Simulation summary

PET-OMAD-S (machine-learned potential) run on Ag3Mg (space group #65) finished: G_VRH = 22.27 GPa, polycrystalline Young's modulus (Hill) = 61.67 GPa, νH = 0.385, aggregate compressional wave velocity VP = 3.746 km/s, aggregate shear-wave velocity VS = 1.623 km/s, θD from elastic constants = 211.9 K
MEAM (force field) run on Mn2FeCo3Ni6 (space group Pmm2) finished: G_VRH = 77.95 GPa, polycrystalline Young's modulus (Hill) = 205.6 GPa, νH = 0.319, aggregate compressional wave velocity VP = 5.859 km/s, aggregate shear-wave velocity VS = 3.022 km/s, θD from elastic constants = 449.4 K
PET-OMAD-S (machine-learned potential) run on Al6CuPt2Ti3 (space group #44) finished: G_VRH = 61.31 GPa, polycrystalline Young's modulus (Hill) = 158.6 GPa, νH = 0.294, aggregate compressional wave velocity VP = 5.442 km/s, aggregate shear-wave velocity VS = 2.941 km/s, θD from elastic constants = 397.8 K
SevenNet-0 (machine-learned potential) run on PTaO4 (space group #65) finished: G_VRH = 79.74 GPa, polycrystalline Young's modulus (Hill) = 218.4 GPa
DFT-PBEsol run on B1 InN, in the unit cell of HfN finished: G_VRH = 140.8 GPa, polycrystalline Young's modulus (Hill) = 362.8 GPa, elastic modulus C11 = 482.2 GPa, elastic modulus C12 = 187.8 GPa, elastic modulus C44 = 136.7 GPa
DFT-PBE run on InBNP (space group #156) finished: G_VRH = 73.68 GPa, polycrystalline Young's modulus (Hill) = 184.7 GPa, elastic modulus C11 = 234.3 GPa, elastic modulus C12 = 62.76 GPa, elastic modulus C13 = 49.36 GPa, elastic modulus C33 = 345.7 GPa
DFT-PBEsol run on wurtzite ZnTe finished: G_VRH = 23.77 GPa, polycrystalline Young's modulus (Hill) = 61.62 GPa, elastic modulus C11 = 84.50 GPa, elastic modulus C12 = 37.57 GPa, elastic modulus C13 = 27.11 GPa [expt.: ZnTe (F-43m): shear modulus = 23.5 GPa; ZnTe (zincblende, F-43m): Young's modulus = 64 GPa (isotropic polycrystal average)]
SevenNet-l3i5 (machine-learned potential) run on PtW3 (space group #221) finished: G_VRH = 64.73 GPa, polycrystalline Young's modulus (Hill) = 181.3 GPa, elastic modulus C11 = 339.0 GPa, elastic modulus C12 = 284.5 GPa, elastic modulus C44 = 114.0 GPa, νH = 0.400
Stillinger-Weber (force field) run on zinc-blende ZnS (space group F-43m) finished: G_VRH = 21.84 GPa, polycrystalline Young's modulus (Hill) = 60.00 GPa, elastic modulus C11 = 104.6 GPa, elastic modulus C12 = 66.19 GPa, elastic modulus C44 = 23.82 GPa, νH = 0.373 [expt.: shear modulus = 31.5 GPa (sphalerite, 298 K, isotropic average), Young's modulus = 87.6 GPa, C11 = 100 GPa (sphalerite, single crystal, 298 K), C12 = 65.3 GPa (zincblende, 300 K), C44 = 46.1 GPa (zincblende, 300 K), Poisson's ratio = 0.29 (sphalerite, CVD material)]
PET-OMat-S (machine-learned potential) run on Al2In3NP4 (space group #160) finished: G_VRH = 37.52 GPa, polycrystalline Young's modulus (Hill) = 96.35 GPa, elastic modulus C11 = 129.0 GPa, elastic modulus C12 = 47.35 GPa, elastic modulus C13 = 41.59 GPa, elastic modulus C33 = 150.7 GPa
PET-OMAD-S+D3(BJ) (machine-learned potential) run on Zn2MgS2Se (space group #156) finished: G_VRH = 24.80 GPa, polycrystalline Young's modulus (Hill) = 66.43 GPa, elastic modulus C11 = 110.0 GPa, elastic modulus C12 = 51.90 GPa, elastic modulus C13 = 44.35 GPa, elastic modulus C33 = 118.1 GPa
SevenNet-0+D3(BJ) (machine-learned potential) run on Ba3HfZr2O9 (space group P4/mmm) finished: G_VRH = 94.27 GPa, polycrystalline Young's modulus (Hill) = 236.8 GPa, νH = 0.256, aggregate compressional wave velocity VP = 6.511 km/s, aggregate shear-wave velocity VS = 3.729 km/s, θD from elastic constants = 500.4 K
SevenNet-l3i5 (machine-learned potential) run on Nb5TaAs2P4 (space group #44) finished: G_VRH = 91.79 GPa, polycrystalline Young's modulus (Hill) = 235.6 GPa, νH = 0.283, aggregate compressional wave velocity VP = 6.326 km/s, aggregate shear-wave velocity VS = 3.479 km/s, θD from elastic constants = 451.0 K
PET-MAD-S 1.6 (machine-learned potential) run on Li2MgCd (space group P63/mmc) finished: G_VRH = 5.67 GPa, polycrystalline Young's modulus (Hill) = 15.93 GPa, elastic modulus C11 = 51.59 GPa, elastic modulus C12 = 43.11 GPa, elastic modulus C13 = 5.04 GPa, elastic modulus C33 = 48.82 GPa
PBE+D3(BJ) run on GaCuI4 (space group #10) (remark: doubtful) finished: G_VRH = 9.69 GPa, polycrystalline Young's modulus (Hill) = 25.38 GPa, νH = 0.309
PET-OMAD-S (machine-learned potential) run on PbSi4C5 (space group #156) finished: G_VRH = 128.9 GPa, polycrystalline Young's modulus (Hill) = 313.4 GPa, elastic modulus C11 = 379.5 GPa, elastic modulus C12 = 98.02 GPa, elastic modulus C13 = 61.91 GPa, elastic modulus C33 = 448.4 GPa
rev-vdW-DF2 run on WSe2 (space group R3m), on the lattice of WS2 finished: G_VRH = 71.41 GPa, polycrystalline Young's modulus (Hill) = 177.8 GPa, elastic modulus C11 = 287.0 GPa, elastic modulus C12 = 67.56 GPa, elastic modulus C13 = 58.18 GPa [expt.: WSe2 (P63/mmc): Young's modulus = 258.6 GPa (monolayer)]
MACE-MPA-0 (machine-learned potential) run on GaLu3O6 (space group Cm) finished: G_VRH = 35.21 GPa, polycrystalline Young's modulus (Hill) = 88.79 GPa
SevenNet-l3i5 (machine-learned potential) run on ZnTiCS (space group R3m) finished: G_VRH = 16.13 GPa, polycrystalline Young's modulus (Hill) = 44.04 GPa, elastic modulus C11 = 97.92 GPa, elastic modulus C12 = 57.64 GPa, elastic modulus C13 = 33.94 GPa, elastic modulus C33 = 64.78 GPa
PET-OMat-S (machine-learned potential) run on Pt2Fe9Ge (space group #65) finished: G_VRH = 25.79 GPa, polycrystalline Young's modulus (Hill) = 72.94 GPa, νH = 0.414, aggregate compressional wave velocity VP = 4.085 km/s, aggregate shear-wave velocity VS = 1.566 km/s, θD from elastic constants = 226.6 K
PET-MAD-S 1.6 (machine-learned potential) run on purple plague (Al2Au), in the unit cell of AuGa2 finished: G_VRH = 37.08 GPa, polycrystalline Young's modulus (Hill) = 98.24 GPa, elastic modulus C11 = 125.0 GPa, elastic modulus C12 = 77.55 GPa, elastic modulus C44 = 50.01 GPa, νH = 0.325
DFT-PBEsol run on LuGaO3 (space group #146), in the unit cell of GaScO3 finished: G_VRH = 74.37 GPa, polycrystalline Young's modulus (Hill) = 199.4 GPa, elastic modulus C11 = 375.2 GPa, elastic modulus C12 = 183.2 GPa, elastic modulus C13 = 130.2 GPa, elastic modulus C33 = 275.5 GPa
rVV10 run on SnZrS3Se (space group #156) finished: G_VRH = 19.89 GPa, polycrystalline Young's modulus (Hill) = 50.45 GPa, elastic modulus C11 = 114.7 GPa, elastic modulus C12 = 29.54 GPa, elastic modulus C13 = 12.80 GPa
MACE-MPA-0 (machine-learned potential) run on GeSn3O8 (space group C2/m) finished: G_VRH = 93.10 GPa, polycrystalline Young's modulus (Hill) = 238.6 GPa, νH = 0.281, aggregate compressional wave velocity VP = 6.844 km/s, aggregate shear-wave velocity VS = 3.777 km/s, θD from elastic constants = 550.3 K